{"compound": "Sr₂ZrRuO₆", "space_group": "#87", "system": "+1.2% uniaxial deformation along [100]", "method": "rev-vdW-DF2", "net magnetization [μ_B/atom]": 0.2}
{"compound": "CdZn₂S₂Se", "space_group": "#44", "system": "lattice fixed to that of MgZn₂S₂Se", "method": "PBEsol", "lowest zone-centre optic mode frequency (negative when imaginary) [cm^-1]": 53.30}
{"compound": "Ge₂BiSb₃Te₈", "system": "ultrathin sheet", "method": "PW91", "remark": "doubtful", "electron affinity χ [eV]": 4.3}
{"compound": "BaSrFeBiSe₆", "space_group": "#216", "method": "MACE-MPA-0 (machine-learned potential)", "enthalpy of formation [eV atom⁻¹]": -0.7}
{"compound": "dhcp aluminium", "space_group": "#194", "measured": "Al (Fm-3m): volume = 16.41 Å³/atom (diffraction)", "method": "PBEsol+D3(BJ)", "volume [Å^3/atom]": 16}
{"compound": "CsKF₂", "space_group": "#123", "method": "PBEsol", "enthalpy of formation [eV atom⁻¹]": -2.6}
{"compound": "Bi₃SbSe₃Te₃", "space_group": "#8", "method": "r2SCAN", "unit cell dimension a [Å]": 21.08, "cell length b [Å]": 4.257, "cell parameter along the c axis [Å]": 7.368, "density [g/cm³]": 6.937, "mean nearest-neighbour distance [Å]": 2.940, "lattice angle β of the conventional cell [degrees]": 97.76}
{"compound": "YHfCu₂Si₄", "space_group": "#99", "method": "PET-MAD-S 1.6 (machine-learned potential)", "single-crystal elastic constant C44 [GPa]": 96.95}
{"compound": "NaMnSb", "space_group": "#129", "system": "+2% uniaxial deformation along [110]", "method": "PBEsol", "net magnetization [μ_B/atom]": 0.0}
{"compound": "Hf₂TiSe₆", "system": "ultrathin sheet, uniaxial strain ε_yy = +2%, y in-plane and ⊥ shortest lattice vector", "method": "r2SCAN", "ionization potential [eV]": 5.5}
{"compound": "Ba₂Lu₂Mn₄O₁₁", "space_group": "#65", "method": "PBE+U", "enthalpy of formation [eV atom⁻¹]": -2.8}
{"compound": "Zn2SSe", "space_group": "P3m1", "system": "-1% biaxial strain in the (0001) plane", "method": "PBE", "volume [Å^3/atom]": 21}
{"compound": "IrPt", "space_group": "#221", "method": "PBE", "density of electronic states g(E) within roughly 0.2 eV on either side of the Fermi level [states/eV per atom]": 1.574}
{"compound": "Mg₂Dy₃CrS₈", "space_group": "#166", "method": "PBE", "volume [Å^3/atom]": 23}
{"compound": "Pd5ZnSe", "space_group": "P4/mmm", "method": "MACE-MPA-0 (machine-learned potential)", "volume [Å^3/atom]": 16}
{"compound": "InGaPSb", "space_group": "P3m1", "method": "PBE", "density [g/cm³]": 4.963, "mean nearest-neighbour distance [Å]": 2.553, "unit cell dimension a [Å]": 4.284, "cell parameter along the c axis [Å]": 14.20, "average P-site bond length (4 nearest neighbors) [Å]": 2.538}
{"compound": "Mn₂Ag₄GaPb", "space_group": "#166", "method": "PBE", "net magnetization [μ_B/atom]": 1.0}
{"compound": "siderite (iron(II) carbonate)", "system": "+0.8% equibiaxial strain in (0001)", "method": "PBEsol", "lattice strain perpendicular to the (0001) planes [%]": -0.986}
{"compound": "SnGeO4", "space_group": "Pnc2", "system": "-1.5% biaxial strain in the (001) plane", "method": "r2SCAN", "distance from oxygen to the furthest atom in its first coordination sphere [Å]": 2.072, "lattice strain perpendicular to the (001) planes [%]": 1.532}
{"compound": "SmCoIn₃", "space_group": "#123", "method": "PBE", "volume [Å^3/atom]": 22}
{"compound": "HgZnTe₂", "space_group": "#160", "method": "PBE", "remark": "doubtful", "single-crystal elastic constant C44 [GPa]": 14.84, "Poisson's ratio (Hill)": 0.318, "v_L (polycrystal) [km s⁻¹]": 3.012, "polycrystalline transverse sound velocity [km s⁻¹]": 1.557, "Θ_D (elastic) [K]": 162.1}
{"compound": "RbCl (rubidium chloride)", "space_group": "#221", "system": "+2.4% uniaxial deformation along [110]", "measured": "unstrained RbCl (rocksalt, Fm-3m): band gap = 8.2 eV (80 K, direct, Γ15(3/2)-Γ1 interband threshold, optical absorption)", "method": "LDA (VWN)", "calculated smallest direct gap [eV]": 4.714}
{"compound": "LiMn₃F₇", "space_group": "#15", "method": "PBE+U", "enthalpy of formation [eV atom⁻¹]": -2.9}
{"compound": "Sn₃Si₄C₅Ge₂", "space_group": "#8", "system": "at 3 GPa", "method": "PBE", "density of electronic states g(E) within roughly 0.4 eV on either side of the Fermi level [states/eV per atom]": 0.184}